Simulation summary

PBE+D3(BJ) gives In3GaSe3S (space group P3m1) (+1.5% biaxial strain in the (0001) plane) a volume of 27.8 Å³/atom.
PBEsol gives In2GaAlO6 (indium gallium aluminum oxide) (space group P-6m2) (+2.25% uniaxial strain along [0001], other dimensions held) (remark: without LO-TO splitting) a highest optical phonon frequency at Γ of 671 cm⁻¹.
PET-MAD-S 1.6 (machine-learned potential) gives CdMgC2S6 (space group R-3) a volume of 19.4 Å³/atom.
PBEsol predicts that TlSe-type TlInTe2 has a volume of 31.5 Å³/atom. In experiments on it, the volume is 32.28 Å³/atom (diffraction).
PBE gives YAlN2 (yttrium aluminum nitride) (space group Ima2) a direction-averaged hole mass mh (harmonic mean) of 2.582 mₑ and a ΔE relative to the R3m configuration of -18.96 meV per atom.
HSE06+D3(BJ) gives Cd5S3SeTe (space group Imm2) a calculated band gap of 1.40 eV.
PBEsol predicts that Hf2Ta3WC6 (hafnium tantalum tungsten carbide) (space group Cm) (+1% biaxial strain in the (001) plane) has a D(E) averaged from about 0.4 eV below to about 0.4 eV above EF of 0.314 states/eV per atom.
PET-OMAD-S (machine-learned potential) gives HgInGaTe4 (mercury indium gallium telluride) (space group I-4) (+1.5% biaxial strain in the (001) plane) (remark: without LO-TO splitting) a highest optical phonon frequency at Γ of 201 cm⁻¹.
r²SCAN gives Cs2Mn3HfF12 (cesium manganese hafnium fluoride) (space group R-3m) a calculated E_CBM − E_VBM over the mesh k-points only (may exceed the true Eg, taken as 0 if below 0.1 eV) of 2.52 eV.
PBE+U predicts that BaSrNiAsO6 (space group P4/nmm) (remark: doubtful: it includes the strain energy of another functional's geometry) has a ΔE relative to the F-43m configuration of -9.359 meV per atom.
PBEsol predicts that half-Heusler NiZnSb (+1.5% uniaxial strain along [111], other dimensions held) has a calculated band gap of 0.00 eV.
WC gives Zn2SeTe (space group P3m1) (+1.5% biaxial strain in the (11-20) plane) (remark: doubtful: it includes the strain energy of another functional's geometry) a ΔE vs. the undeformed cell of 12.41 meV per atom.
optB88-vdW predicts that ZnIn2S4 (space group P63mc) (-3% uniaxial strain along [1-100]) has a ΔE vs. the undeformed cell of 4.401 meV per atom and a uniaxial stress σ (positive in tension) of -1.990 GPa.
PBE gives NaLuTi2O6 (sodium lutetium titanium oxide) (space group Amm2) (at 2.5 GPa) an a-axis lattice constant of 7.683 Å, a lattice constant b of 5.413 Å, a length of lattice vector c of 5.581 Å, a density of 5.576 g/cm³, an avg. NN distance rNN of 1.963 Å and a smallest first-neighbour distance of sodium of 2.479 Å.
PBE gives κ-Fe3AlC (-0.75% biaxial strain in the (110) plane) (remark: doubtful) a ΔE vs. the undeformed cell of 0.848 meV per atom and an average in-plane stress (tensile positive) of -1.772 GPa.
PBE gives TiPt3Si3Ge (space group Pm) (+2% uniaxial strain along [010]) a volume of 16.1 Å³/atom.
MACE-MPA-0 (machine-learned potential) predicts that chalcopyrite MgSiAs2 has a bulk elastic modulus of 69 GPa.
LAK predicts that Ge3Si3N8 (space group C2) has a me* of 0.36 mₑ.
GLLB-SC gives Hf3ZrO8 (hafnium zirconium oxide) (space group P-4m2) (+2% biaxial strain in the (100) plane) a calculated band gap of 7.46 eV.
PBEsol predicts that SnC (tin carbide) (space group P6_3mc) (at 4 GPa) has a volume of 15.5 Å³/atom.
r²SCAN gives otavite (CdCO3) (space group R-3c) (-3.6% biaxial strain in the (10-10) plane) a wavenumber of the lowest-lying optical phonon at the Brillouin zone centre (negative if imaginary) of 71.58 cm⁻¹, a ⟨ε∞⟩ of 3.169 and a long-wavelength refractive index n∞ averaged over polarisation directions of 1.780. In experiments on unstrained CdCO3 (R-3c), the refractive index is 1.83 (at 589 nm, in the basal plane, tabulated mineral optical data).
rev-vdW-DF2 predicts that Ga2SbCl (space group P-6m2) (at 1 GPa) has a volumetric strain of -6.250 %.
LDA gives InTaS2Se2 (space group Pm) (+1% biaxial strain in the (100) plane) a ΔE vs. the undeformed cell of 1.119 meV per atom and an average in-plane stress (tensile positive) of 0.862 GPa.
PBE predicts that the La-Cr-Sn compound LaCr6Sn5 (space group R-3m) has a volume of 18.2 Å³/atom.